Computed values

According to vdW-DF-cx, TiSnTe$_4$ (space group P2/m) (+2% uniaxial deformation along [010], cell otherwise fixed) has a theoretical band gap of 0.00 eV.

At the DFT (PBEsol) level, CdZrO$_3$ (space group R3c) shows a hole mass (harmonic mean over directions) of 2.267 m_e.

At the DFT (PBEsol) level, TaVC$_2$ (space group P$\bar{6}$m2) (under 3 GPa) shows a density of states at the Fermi level of 0.402 states/eV per atom and a mean Fermi velocity of 4.565 10⁵ m/s.

According to MACE-MPA-0 (machine-learned potential), alpha-W2C (space group P-3m1) (-0.8% biaxial strain in the (0001) plane) has a volume of 12.5 Å³/atom.

According to PBE+D3(BJ), HfSnS$_4$ (space group P$\bar{3}$m1) (under 1 GPa) has a lattice constant a of 3.616 Å, a lattice constant c of 11.35 Å, a density of 5.500 g/cm³, a mean distance to the nearest neighbour of 2.551 Å, a shortest distance from Hf to its first shell of neighbours of 2.537 Å and a longest distance from Hf to its first shell of neighbours of 2.537 Å.

According to MACE-MPA-0 (machine-learned potential), In$_2$AlN$_3$ (space group I$\bar{4}$m2) has a shear modulus (Hill average) of 60.96 GPa, a Young's modulus (Hill average) of 159.2 GPa, an elastic constant C11 of 233.1 GPa, an elastic constant C12 of 53.77 GPa, an elastic constant C13 of 115.9 GPa and an elastic constant C33 of 196.8 GPa.

According to HSE06 hybrid DFT, cubic perovskite AgNbO$_3$ has a theoretical band gap of 2.62 eV. In experiments on AgNbO3 (phase not stated), the band gap is 2.8 eV (approximate).

At the DFT (PBEsol) level, CaMgMn$_2$Bi$_4$ (space group Pmm2) (under 4 GPa) shows a longest distance from Mg to its first shell of neighbours of 3.337 Å and a change in volume of -7.769 %.

According to DFT (PBEsol), ordered CsCl$_{0.5}$Br$_{0.5}$ (space group R$\bar{3}$m) has a shear modulus (Hill average) of 6.17 GPa, a Young's modulus (Hill average) of 16.07 GPa, an elastic constant C11 of 21.46 GPa, an elastic constant C12 of 7.94 GPa and an elastic constant C13 of 11.35 GPa.

At the r2SCAN meta-GGA level, KSrCO$_3$F (space group P$\bar{6}$m2) (uniaxially strained by -0.75% along [0001]) shows a lowest optical phonon at the zone centre (negative if imaginary) of 57.65 cm⁻¹, a mean electronic relative permittivity of 2.255, a long-wavelength refractive index (mean over directions) of 1.502 and a birefringence (extraordinary less ordinary index) of -0.108. In experiments on unstrained KSrCO3F (P-6m2), the size of the birefringence is 0.1049 (at 1064 nm, refractive indices measured at five wavelengths).

At the MS2 level, a sheet of InGaSSe (-0.5% biaxial strain in its plane) shows a mean electron effective mass of 0.22 m_e.

At the MACE-MPA-0 (machine-learned potential) level, RuCo2NiSi8 (space group Cm) shows a volume of 13.6 Å³/atom.